Calculated properties

crystal	space group	case	measured	theory	remark	result
chalcopyrite InGaP$_{2}$	-	+1.5% equibiaxial strain in (001)	-	PBEsol	-	strain normal to the (001) plane -1.567 %
Sn2ScTaO6	P4/mmm	-	-	PBE	-	formation energy -2.24 eV per atom
hexagonal intermetallic YSc	P$\bar{6}$m2	+2.4% equibiaxial strain in (0001)	-	PBEsol	-	lowest optical phonon at the zone centre (negative if imaginary) 118.4 cm⁻¹
hexagonal lanthanum chromium germanide LaCrGe$_{3}$	P6$_{3}$/mmc	-	volume = 19.20 Å³/atom (295 K, diffraction)	CHGNet 0.3.0 (machine-learned potential)	-	volume 19.2 Å³ per atom
monoclinic platinum iridium nickel silicide PtIrNi$_{2}$Si$_{4}$	Pm	-	-	SevenNet-0 (machine-learned potential)	-	volume 13.6 Å³ per atom
Sn$_{3}$Ge$_{5}$S$_{4}$Se$_{4}$	-	two-dimensional structure, ε$_{biax}$ = +3% in plane	-	PET-MAD-S 1.6 (machine-learned potential)	doubtful: it relaxed to a cell whose proportions differ from the given one's by over 8%	energy relative to the unstrained cell 9.467 meV/atom; mean in-plane stress, positive in tension 2.096 N/m
NiAs-type nickel(II) sulfide	-	+2.4% equibiaxial strain in (0001)	unstrained NiS (R3m): highest zone-centre phonon = 370 cm⁻¹ (Raman)	r2SCAN	without LO-TO splitting	highest zone-center phonon frequency 287 cm⁻¹
tetragonal potassium lanthanum tin oxide KLaSn$_{2}$O$_{6}$	P4/mmm	-	-	TPSS	doubtful: it includes the strain energy of another functional's geometry	formation energy -2.24 eV per atom
trigonal CuInB$_{2}$C$_{2}$	P$\bar{3}$m1	-	-	PET-OMat-S (machine-learned potential)	without LO-TO splitting	highest zone-center phonon frequency 1026 cm⁻¹
hexagonal intermetallic CoNi$_{4}$Cu$_{5}$	P$\bar{6}$m2	+3% equibiaxial strain in (0001)	-	PBEsol	doubtful	density of states within about 0.2 eV of the Fermi level 0.959 states/eV per atom; largest spin moment on one atom 1.661 μB; energy relative to the unstrained cell 21.97 meV/atom
AgInFe2Te4	I-42m	-0.75% biaxial strain in the (001) plane	-	MACE-MPA-0 (machine-learned potential)	-	mean in-plane stress, positive in tension -0.305 GPa
rhombohedral Pb$_{2}$SeTe	R$\bar{3}$m	-1% equibiaxial strain in (0001)	-	PBE	-	strain normal to the (0001) plane 1.023 %
tetragonal intermetallic WMoCo$_{6}$	P4/mmm	-	-	SevenNet-0 (machine-learned potential)	-	volume 11.6 Å³ per atom
orthorhombic barium tin sulfide Ba$_{2}$SnS$_{4}$	Ama2	-	-	PET-MAD-S 1.6 (machine-learned potential)	without LO-TO splitting	highest zone-center phonon frequency 344 cm⁻¹
trigonal cadmium mercury selenide CdHgSe$_{2}$	P3m1	-	-	PET-OMat-S (machine-learned potential)	-	volume 30.4 Å³ per atom
HfTiN2	P4/mmm	at 7.5 GPa	-	PBEsol	-	volume 10.2 Å³ per atom
CuAgCr2Ti2S8	Imm2	+1% uniaxial strain along [100]	-	r2SCAN	-	lattice constant a 7.159 Å; lattice constant b 7.189 Å; lattice constant c 10.02 Å; density 4.042 g/cm³; mean distance to the nearest neighbour 2.360 Å; shortest distance from Ag to its first shell of neighbours 2.413 Å
YLuO3	P3m1	-3% biaxial strain in the (0001) plane	-	r2SCAN	doubtful	mean electron effective mass 0.62 electron masses
orthorhombic thallium silver indium hydride Tl$_{4}$AgInH$_{8}$	Cmmm	-	-	PBE	-	density of states within about 0.4 eV of the Fermi level 0.209 states/eV per atom
LiAg7O4	C2/m	+3% biaxial strain in the (100) plane	-	PBEsol	-	longest distance from Ag to its first shell of neighbours 2.067 Å; strain normal to the (100) plane -5.118 %
Si2GeSn	P3m1	+2.4% biaxial strain in the (11-20) plane, other dimensions held	-	SevenNet-l3i5 (machine-learned potential)	-	energy relative to the unstrained cell 12.26 meV/atom; mean in-plane stress, positive in tension 3.138 GPa
trigonal In$_{2}$GaP$_{2}$Bi	P3m1	-0.5% equibiaxial strain in (0001)	-	r2SCAN	-	density of states within about 0.2 eV of the Fermi level 0.023 states/eV per atom
Ca3GdAl8	R3m	-	-	PBE+U	-	lattice constant a 5.636 Å; lattice constant c 27.75 Å
monoclinic potassium indium diphosphate (KInP$_{2}$O$_{7}$)	C2	-	-	r2SCAN	doubtful	hole mass (harmonic mean over directions) 4.848 m_e
KRbCu2O3	R-3m	-	-	r2SCAN	-	density of states within about 0.2 eV of the Fermi level 0.492 states/eV per atom
trigonal cesium silver oxide CsAg$_{3}$O$_{2}$	P$\bar{3}$m1	+1.6% equibiaxial strain in (0001)	-	PBE	-	strain normal to the (0001) plane -1.481 %
hexagonal hafnium zirconium nitride HfZrN$_{2}$	P$\bar{6}$m2	P$\bar{6}$m2-type order, 17% pairs of dissimilar atoms	-	AM05	-	volume 11.5 Å³ per atom
cubic lithium magnesium fluoride LiMgF$_{3}$	Pm$\bar{3}$m	-	-	GW (G0W0 from PBE)	-	theoretical smallest direct gap 10.47 eV
trigonal Sc$_{2}$CS	P3m1	-2.25% equibiaxial strain in (0001)	-	HSEsol	-	theoretical smallest direct gap 1.908 eV
anatase-type tin dioxide	-	-	SnO2 (P42/mnm): band gap = 3.6 eV (300 K, optical)	HSE06@PBE	-	theoretical band gap 2.91 eV
hexagonal lutetium gallium oxide LuGaO$_{3}$	P6$_{3}$/mmc	-0.5% equibiaxial strain in (0001)	-	PBEsol	-	strain normal to the (0001) plane 0.584 %
hexagonal GaBNP	P$\bar{6}$m2	-0.5% equibiaxial strain in (0001)	-	LDA	-	hole mass (harmonic mean over directions) 0.201 m_e; energy relative to the unstrained cell 1.544 meV/atom; mean in-plane stress, positive in tension -3.092 GPa